Calculated properties

SnGeSi2O8 (Pmmm)
functional: DFT (PBEsol)
formation energy: -2.19 eV/atom

Ti3Nb2WN6 (Cmmm, #65)
functional: PET-OMat-S (machine-learned potential)
remark: without LO-TO splitting
highest zone-center phonon: 622 cm-1

Mo4S3Se4Te (P3m1)
functional: DFT-LDA
electron effective mass: 0.58 m_e

Ag6SiMoO8 (R3, #146)
functional: PET-OMat-S (machine-learned potential)
remark: without LO-TO splitting
highest zone-center phonon: 831 cm-1

CaZnCl4, sheet, +3% biaxial strain in its plane
functional: DFT (PBE)
energy relative to the unstrained cell: 7.940 meV/atom
mean in-plane stress, positive in tension: 1.066 N/m

PtPb3S4 (Cmmm, #65)
functional: SevenNet-0 (machine-learned potential)
volume: 25.3 Å³/atom

CuAlI4, nanosheet, both in-plane lattice constants changed by +0.5%
functional: DFT (PBE)
mean distance to the nearest neighbour: 2.785 Å
height between the outermost atoms: 3.326 Å
shortest distance from Al to its first shell of neighbours: 2.728 Å
longest distance from Al to its first shell of neighbours: 2.845 Å

W3MoO12 (P4mm, #99), P = 16 GPa
functional: SevenNet-0 (machine-learned potential)
volume: 13.5 Å³/atom

Pb3ZrPtS7 (I4mm)
functional: DFT (PBEsol)
formation energy: -0.53 eV/atom

Hf2TiN3 (P-3m1, #164), biaxial ε_∥ = -1.5%, (0001) plane
functional: vdW-DF-cx
density of states within about 0.2 eV of the Fermi level: 0.322 states/eV per atom

Hg2Ca2AsSb (P4mm, #99)
functional: DFT (PBE)
density of states within about 0.2 eV of the Fermi level: 0.176 states/eV per atom

cubic tantalum(IV) carbide
functional: r2SCAN meta-GGA
remark: without LO-TO splitting
highest zone-center phonon: 536 cm-1

MoAsI (R3m, #160)
functional: PBE+D3(BJ)
calculated band gap: 0.00 eV

Ba2Sn2O5S (Pmmm, #47)
functional: DFT (PBE)
density: 6.192 g/cm³
mean distance to the nearest neighbour: 2.284 Å
lattice constant a: 4.181 Å
lattice constant b: 4.744 Å
lattice constant c: 8.437 Å
mean distance from the Sn site to its first shell of neighbours: 2.073 Å

In4AlP2Sb3 (R3m, #160)
functional: DFT-LDA
calculated band gap: 0.00 eV

In2NP (P-3m1, #164)
functional: r2SCAN+rVV10
density: 6.882 g/cm³
mean distance to the nearest neighbour: 2.487 Å
lattice constant a: 3.416 Å
lattice constant c: 6.559 Å
mean distance from the In site to its 3 nearest neighbours: 2.400 Å

MoCo (R-3m, #166)
functional: r2SCAN meta-GGA
remark: not the ground state; doubtful
formation energy: 0.33 eV/atom

Sc2Zn3Sb4 (P-43m), at 1 GPa
functional: r2SCAN+rVV10
calculated band gap: 0.79 eV

ZrTiO4 (zirconium titanate) (P2/c, #13), biaxial ε_∥ = +1%, (010) plane
functional: HSE06 hybrid DFT
remark: doubtful: the step to a band edge, which was taken from another method's bands, may not hold here
calculated band gap: 4.42 eV
lab value: unstrained ZrTiO4 (alloy, Pbcn): band gap 3.65 eV (diffuse reflectance at room temperature)

HfSnN2F2 (P-4m2, #115)
functional: GW (G0W0 from PBEsol)
calculated smallest direct gap: 2.792 eV

PtCu2 (P-3m1, #164)
functional: DFT (PBEsol)
remark: doubtful
density: 13.96 g/cm³

PbCdSSe (P3m1, #156)
functional: DFT (PBEsol)
calculated smallest direct gap: 1.471 eV

AsTaS4 (Cmmm, #65)
functional: MACE-MPA-0 (machine-learned potential)
volume: 21.5 Å³/atom

Hf4PtS8TeSe, sheet, +2.25% biaxial strain in its plane
functional: DFT (PBE)
ionization potential: 5.33 eV

GdBiV2O8 (I-4m2)
functional: PBEsol+U
calculated band gap: 2.81 eV
lab value: GdBiV2O8 (alloy, I41/amd): band gap 2.6 eV (diffuse reflectance)

FeCo3PtNi3 (P4mm, #99)
functional: r2SCAN meta-GGA
density of states within about 0.2 eV of the Fermi level: 0.810 states/eV per atom
spin polarisation near the Fermi level: -67.67 %
largest spin moment on one atom: 3.226 μB

HfZrSn2S8 (Pm, #6)
functional: PBE+D3(BJ)
shortest distance from S to its first shell of neighbours: 2.506 Å
longest distance from S to its first shell of neighbours: 2.645 Å

ZrMoC2 (P4/mmm), +1.5% biaxial strain in the (001) plane, other dimensions held
functional: r2SCAN meta-GGA
calculated band gap: 0.00 eV

tetragonal moly disilicide, P = 3 GPa
functional: PET-OMAD-S (machine-learned potential)
lowest optical phonon at the zone centre (negative if imaginary): 282.5 cm⁻¹

AgIn (P-6m2, #187), biaxial ε_∥ = +3%, (0001) plane
functional: r2SCAN+rVV10
density of states within about 0.2 eV of the Fermi level: 0.290 states/eV per atom
mean Fermi velocity: 11.81 10⁵ m/s
mean in-plane stress, positive in tension: 2.432 GPa

CeOS (F-43m, #216)
functional: DFT (PBE)
calculated band gap: 1.15 eV

W4S5Te3 (Pm, #6)
functional: vdW-DF-cx
remark: doubtful
electron effective mass: 0.59 m_e